[r²SCAN+rVV10, harmonic] tetragonal terbium telluride Tb5Te4 (space group I4/m), element: Te: frequency of the lowest-lying optic mode at the Brillouin-zone centre (r²SCAN, imaginary taken as negative) = -15 cm-1, highest q = 0 phonon frequency from the analytic part of the r2SCAN dynamical matrix = 168 cm-1, DFT (r2SCAN) frequency of the lowest-lying period-doubling lattice mode (imaginary taken as negative) = -47 cm-1, largest imaginary phonon frequency (r2SCAN, given as negative, 0 if none) = -47 cm-1, maximum phonon wavenumber at the r2SCAN level = 168 cm-1
[r²SCAN+U] monoclinic BaMn2O9P2 (space group C2) (remark: the magnetic order is undecided): maximum local magnetic moment = 3.26 μB, μ0M = 0.50 T, energy of the lowest non-ferromagnetic order relative to the ferromagnetic state = 0.0 meV per magnetic atom
[a thermal average over PBEsol's bands (fitted to HSE06's)] tetragonal Cd2STe (space group I-42d): electron conductivity mass m*c from the HSE06 band structure = 0.138 m_e
[DFT (r2SCAN)] orthorhombic magnesium chromium oxide MgCrO4 (010) surface (space group Cmcm), nonmagnetic calculation: specific surface energy = 0.70 J/m2
[r²SCAN+rVV10] Ga4Se3S (space group P63mc): volume = 23.8 Å³ per atom
[hybrid DFT (HSE06)] CuCr2O4 (space group I41/amd): volume = 10.1 Å³ per atom [experiment: volume = 10.13 Å³/atom (295 K, diffraction)]
[DFT (r2SCAN)] rhombohedral manganese titanium selenide MnTi3Se6 (2-1-13) surface (space group R-3): specific surface energy = 0.38 J/m2
[DFT (r2SCAN)] Nb2C (space group P-3m1): E_f = -0.58 eV/atom [experiment: Nb2C (phase not stated): formation enthalpy = -190 kJ/mol, or -0.65641 eV/atom (298 K)]
[r²SCAN+rVV10] monoclinic copper zinc indium sulfide Cu2ZnIn2S5 (010) surface (space group Cm): specific surface energy = 0.70 J/m2
[Boltzmann equation in r²SCAN+U] tetragonal strontium vanadium oxide SrV4O9 (space group P4/n) (remark: without scattering by spins): κL,max/κL,min at 600 K from the r²SCAN+U phonon BTE = 2.42, κ_lat along the lowest-conductivity axis (T = 600 K, BTE, r²SCAN+U) = 1.86 W/(m·K), average lattice thermal conductivity at 600 K (r2SCAN+U) = 3.63 W/(m·K)
[hybrid DFT (HSE06)] orthorhombic F3Y: theoretical Eg = 10.26 eV
[DFT (r2SCAN)] hexagonal samarium manganese tin germanide SmMn6Sn4Ge2 (space group P6/mmm): modulus of elasticity in shear = 54 GPa, modulus of elasticity in tension = 127 GPa